Crystal & Symmetry & System & Theory & Remark & Result & experiment \\
\hline
VAlO₃ & P2₁/m & - & r2SCAN & not the ground state & volume 10.8 A^3/atom & - \\
AuI & Fddd & Br substituting for I, 1 in 16 & DD-r2SCANH & - & theoretical width of the largest electronic gap close to E_F 3.162 eV; theoretical energy of the lowest unoccupied state relative to the highest occupied state 3.162 eV & - \\
Ag₂Sn₃GeTe₆ & P1̄ & neutral O interstitial defect (Oᵢ), 36-atom simulation cell & LDA & - & density of states within about 0.4 eV of the Fermi energy 0.357 states/eV per atom & - \\
Ba₆NO₃F₂ & C2/m & neutral Ba vacancy defect (VBa) (site 2 of 2), 36-atom simulation cell & HISS & - & density of states within about 0.4 eV of the Fermi energy 0.130 states/eV per atom & - \\
PdPt₃Ge₂ & Pmc2₁ & - & PBEsol & - & Debye temperature (elastic) 201.9 K & - \\
TaNb2W8 & C2/m & (001) surface, 20.6 Å film & HSE06 & - & theoretical energy band gap 0.00 eV & - \\
Nb₂Mo₇W₅ & Pm & - & PET-MAD-S 1.6 (machine-learned potential) & - & S-wave velocity of the polycrystalline material 2.678 km/s; Debye temperature (elastic) 352.2 K & - \\
La3AlS6 & R3 & - & r2SCAN & - & ΔH_f -2.08 eV atom⁻¹ & - \\
BaZrO₃ & I4/mcm & Ca on the Zr site (CaZr), doped with 25% calcium & PBEsol & - & total spin moment m_s of the cell 2 μB; largest on-site spin moment 0.281 μB & - \\
Ta3Fe8Sn & R3m & - & r2SCAN & - & density of states within about 0.4 eV of the Fermi energy 0.743 states/eV per atom; near-E_F spin polarization 12.72 %; largest on-site spin moment 2.275 μB & - \\
RhSbO₄ & P2₁/c & - & r2SCAN+rVV10 & - & volume 11.1 A^3/atom & - \\
Y₃RhGa₃Si₂(101̄0) surface & P6̄2m & 5.9-Å-thick slab & PBEsol & - & surface energy γ 1.40 J/m^2 & - \\
Ga₃Al₂N₄P & Cm & Sn on the Ga site (SnGa) (next to 4 N), site fraction 1/9 & SOGGA & - & density of states within about 0.4 eV of the Fermi energy 0.115 states/eV per atom & - \\
Y2PtAs2 & - & (11-20) film, about 8 Å thick (on the ordered crystal's own axes), with Pd for the outermost Pt & PBEsol & - & conduction band minimum below the vacuum level 3.71 eV & - \\
LiSnBr3 & Cmc21 & sheet, 2 layers & r2SCAN+rVV10 & - & conduction band minimum below the vacuum level 3.49 eV & - \\
Ba₃Sc₂ZrO₉ & P3̄m1 & Y on the Sc site (YSc), site fraction 1/4 & r2SCAN & - & density of states within about 0.4 eV of the Fermi energy 0.838 states/eV per atom & - \\
Ba2FeNbO6 & P4/mmm & neutral Fe vacancy, 40-atom cell, from the pure elements & r2SCAN+rVV10 & not the ground state & formation energy E_f 3.56 eV & - \\
SrScPd₂Al & I4̄m2 & - & LDA & doubtful: it includes the strain energy of another functional's geometry & ΔH_f -0.71 eV atom⁻¹ & - \\
Ag₂ZnGeSe₄ & C2 & - & r2SCAN & - & hole effective mass (harmonic mean over directions) 0.227 m_e & - \\
YScIn2N4 & Cmmm & neutral Sc-on-Y antisite, 32-atom cell & HISS & - & theoretical width of the largest electronic gap close to E_F 1.556 eV; theoretical energy of the lowest unoccupied state relative to the highest occupied state 1.556 eV & - \\
Y₂SbTe & P4/mmm & - & HSE06 & - & theoretical energy band gap 0.00 eV & - \\
CaSO₄ & P6₄22 & vanadium on the S site, site fraction 1/6 & r2SCAN & - & a 7.027 Å; unit cell dimension c 6.364 Å; average distance from the dopant site to its 4 nearest neighbors 1.696 Å; relative change in volume per atom 2.774 % & - \\
Li2Ba2SbBi & P-6m2 & (11-20) surface, 7.4 Å film & HSE06 & - & theoretical minimum vertical band gap 0.622 eV & - \\
RhPdO2 & R-3m & - & r2SCAN & - & a 3.040 Å; unit cell dimension c 18.11 Å; theoretical density 8.299 g/cm³; average nearest-neighbor distance ⟨d_NN⟩ 2.006 Å; average distance between Pd and its 2 nearest neighbours 1.998 Å & a = 3.024, c = 18.096 Å (295 K, powder X-ray diffraction) \\